First-principles data

[HSE06] MnO₄Pd (P1̄): theoretical band gap = 2.67 eV
[r²SCAN] Al₃BiInP₃ (P3m1), at 3 GPa: lattice constant a = 4.026 Å, lattice constant c = 13.35 Å, density = 4.411 g/cm³, mean distance to the nearest neighbour = 2.416 Å, shortest distance from Bi to its first shell of neighbours = 2.599 Å, longest distance from Bi to its first shell of neighbours = 2.682 Å
[PBEsol] Ge₄HfNb₂V₄Zr (I4mm): density of states within about 0.4 eV of the Fermi level = 0.500 states/eV per atom
[rVV10] Br₄ClIZr₂ (Pm) (remark: without LO-TO splitting): highest zone-center phonon = 286 cm-1
[LDA] Al₄Co₅Si (P4/mmm): density of states within about 0.2 eV of the Fermi level = 0.587 states/eV per atom, spin polarisation near the Fermi level = 15.43 %, largest spin moment on one atom = 0.407 μB
[r²SCAN] CdO₆Pt₃ (Cmmm): density = 11.23 g/cm³, mean distance to the nearest neighbour = 2.031 Å, lattice constant a = 7.224 Å, lattice constant b = 10.20 Å, lattice constant c = 3.188 Å, mean distance from the Cd site to its 8 nearest neighbours = 2.400 Å
[HSE06] A15 V3Pt (Pm-3n): theoretical band gap = 0.00 eV [lab value: band gap = 0 eV (a metal, no gap)]
[HSE06] GaInLi₂Se₄ (I4̄): density = 4.294 g/cm³, mean distance to the nearest neighbour = 2.475 Å, lattice constant a = 5.930 Å, lattice constant c = 11.31 Å, mean distance from the Se site to its 4 nearest neighbours = 2.531 Å
[PBEsol] InB4N4P (R3m): formation energy = -0.29 eV/atom
[rMS-RPBEl] CdAu2Sn (Pm) (remark: doubtful: it includes the strain energy of another functional's geometry): formation energy = -0.18 eV/atom
[SevenNet-0 (machine-learned potential)] Cr3Si (Fm-3m) (remark: without LO-TO splitting): highest zone-center phonon = 319 cm-1
[DD-r²SCANH] CdCl₂O₂PbSr (Cm): theoretical smallest direct gap = 5.034 eV
[LDA+U] AgN₂P (I4̄2d): hole mass (harmonic mean over directions) = 1.265 m_e
[r²SCAN] GeHf₂O₈Si (C222): density = 6.912 g/cm³, mean distance to the nearest neighbour = 1.857 Å, lattice constant a = 5.330 Å, lattice constant b = 9.900 Å, lattice constant c = 5.333 Å, mean distance from the Si site to its 6 nearest neighbours = 1.830 Å
[r²SCAN+D3(BJ)-ATM] Se₅Ta₂ (Cmmm): volume = 28.0 Å³/atom
[mBJ] In₂MgS₂Te₂ (C2) (remark: doubtful): hole mass (harmonic mean over directions) = 0.493 m_e
[HSE06] L12 AuNi₃ (remark: without LO-TO splitting): highest zone-center phonon = 256 cm-1
[PBEsol] Ag₃Al₆Cu (P3̄m1): volume = 15.7 Å³/atom
[r²SCAN] C₂N₃Nb₆O (Cm), -1.2% biaxial strain parallel to (001): lattice constant a = 10.43 Å, lattice constant b = 5.787 Å, lattice constant c = 5.228 Å, density = 7.673 g/cm³, mean distance to the nearest neighbour = 2.082 Å, shortest distance from C to its first shell of neighbours = 2.072 Å
[AK13] CaFI (P4/nmm) (remark: doubtful): hole mass (harmonic mean over directions) = 1.105 m_e
[r²SCAN] AlC₂Mo₂V (P6₃/mmc), using the TiMo₂AlC₂ cell parameters: resistivity at 300 K = 36.1 μΩ cm
[PBEsol] HfNb3CN3 (P3m1), on the lattice of HfZr3CN3: density of states within about 0.2 eV of the Fermi level = 0.377 states/eV per atom
[r²SCAN] NiCuZnAl (P4mm), on the lattice of PdCuZnAl: density of states within about 0.2 eV of the Fermi level = 0.350 states/eV per atom, mean Fermi velocity = 8.131 10⁵ m/s, Drude plasma energy (mean over directions) = 7.302 eV, Drude plasma energy (in the basal plane) = 7.339 eV, Drude plasma energy (along c) = 7.228 eV, resistivity times mean free path, ρλ (mean over directions) = 8.360 10⁻¹⁶ Ω m²
[PET-OMAD-S (machine-learned potential)] Ag₃CdPt₆ (Pm) (remark: without LO-TO splitting): highest zone-center phonon = 215 cm-1